## orthorhombic Ga4PAsSb2 (Pmm2, orthorhombic)
r2SCAN+D3(BJ) results
cell volume per atom: 24.7 Å³ per atom

## hexagonal Ta3AlC2 (tantalum aluminum carbide) (P6_3/mmc, hexagonal)
TM results
cell volume per atom: 13.1 Å³ per atom
experiment: volume = 13.32 Å³/atom (293 K, diffraction)

## tetragonal SrSnN2 (strontium tin nitride) (I-42d, tetragonal)
PBEsol+D3(BJ) results
cell volume per atom: 16.3 Å³ per atom

## half-Heusler GdPdSb
PBEsol results
cell volume per atom: 23.4 Å³ per atom

## orthorhombic Ta2NbSi (tantalum niobium silicide) (Ama2, orthorhombic), (010) biaxial strain, ε = -0.5%
PET-MAD-S 1.6 (machine-learned potential) results
cell volume per atom: 16.6 Å³ per atom

## rhombohedral Zr4N3 (zirconium nitride) (R-3m, rhombohedral)
HSE06 results
cell volume per atom: 13.7 Å³ per atom

## orthorhombic La2AlSi2 (lanthanum aluminum silicide) (Immm, orthorhombic)
LDA results
cell volume per atom: 22.5 Å³ per atom

## Cs2SeF2Cl4 (I4/mmm), +0.75% uniaxial strain along [110]
PBEsol results
cell volume per atom: 28.3 Å³ per atom

## trigonal WReS3Te (P3m1, trigonal)
r2SCAN+D3(BJ) results
cell volume per atom: 19.2 Å³ per atom

## monoclinic As2O2S (C2/c, monoclinic)
PBEsol results
cell volume per atom: 19.0 Å³ per atom

## MgZrRu4 (F-43m), +3% biaxial strain in the (001) plane
PET-OMAD-S (machine-learned potential) results
cell volume per atom: 16.0 Å³ per atom

## cubic Rh3Ir intermetallic (Pm-3m, cubic), -3% [001] uniaxial strain
r²SCAN results
cell volume per atom: 13.7 Å³ per atom

## monoclinic Ag2Ga2STe3 (C2, monoclinic), P = 1.5 GPa
HSE06 results
cell volume per atom: 27.5 Å³ per atom

## hexagonal calcium carbodiimide (CaCN2) (P6_3/mmc, hexagonal)
r²SCAN results
cell volume per atom: 14.6 Å³ per atom
experiment: CaCN2 (R-3m): volume = 14.54 Å³/atom (diffraction)

## tetragonal FeMnNi intermetallic (I4mm, tetragonal)
PBEsol results
remark: doubtful
cell volume per atom: 10.4 Å³ per atom

## orthorhombic MgCu2SiS4 (Pmn2_1, orthorhombic), (001) biaxial strain, ε = +1%
PBEsol results
cell volume per atom: 18.5 Å³ per atom
experiment: unstrained MgCu2SiS4 (Pmn21): volume = 18.83 Å³/atom (293 K, diffraction)

## tetragonal TaNi2Al3 intermetallic (P4/mmm, tetragonal)
MS2 results
cell volume per atom: 13.2 Å³ per atom

## rhombohedral Fr4ZnSb2 (francium zinc antimonide) (R-3m, rhombohedral)
PBEsol+SOC results
cell volume per atom: 52.0 Å³ per atom

## trigonal PbSi2CGe2 (P3m1, trigonal), (11-20) biaxial strain, ε = +3%
HSE06 results
cell volume per atom: 21.3 Å³ per atom

## orthorhombic strontium disulfide (SrS2) (Immm, orthorhombic)
r2SCAN+D3(BJ) results
cell volume per atom: 26.3 Å³ per atom

## GaGeO3 (P-31m), -2.4% uniaxial strain along [11-20]
r²SCAN results
cell volume per atom: 12.3 Å³ per atom

## tetragonal MgHg4Se5 (magnesium mercury selenide) (I-4m2, tetragonal)
HISS results
cell volume per atom: 28.3 Å³ per atom

## orthorhombic In5NP3As (Imm2, orthorhombic), -1% [100] uniaxial strain
PBEsol results
cell volume per atom: 23.5 Å³ per atom

## rhombohedral SnGe2Si5 (R3m, rhombohedral)
r2SCAN+SOC results
cell volume per atom: 22.4 Å³ per atom

## rhombohedral Ta2Si3C4Ge (R3m, rhombohedral), P = 6 GPa
PBEsol results
cell volume per atom: 13.0 Å³ per atom

## rhombohedral Pb3PtS7Te (R3m, rhombohedral)
HSE06 results
cell volume per atom: 27.1 Å³ per atom

## NaMgTeI (P3m1)
PBEsol results
cell volume per atom: 33.2 Å³ per atom

## tetragonal TiPd2 intermetallic (I4/mmm, tetragonal), -2% [001] uniaxial strain
PET-MAD-S 1.6 (machine-learned potential) results
cell volume per atom: 15.1 Å³ per atom

## Al5In3 (Amm2)
mBEEF results
cell volume per atom: 21.1 Å³ per atom

## tetragonal PdPtNi2GeSi (P4mm, tetragonal), -0.8% [110] uniaxial strain
MACE-MPA-0 (machine-learned potential) results
cell volume per atom: 13.3 Å³ per atom

## orthorhombic LaSbS2F2 (Pmn2_1, orthorhombic), (001) biaxial strain, ε = +0.75%
PET-OMAD-S (machine-learned potential) results
cell volume per atom: 19.4 Å³ per atom

## orthorhombic CaMnRhAsP (Imm2, orthorhombic)
PBEsol results
remark: doubtful: it relaxed to a cell whose proportions differ from the given one's by over 8%
cell volume per atom: 16.0 Å³ per atom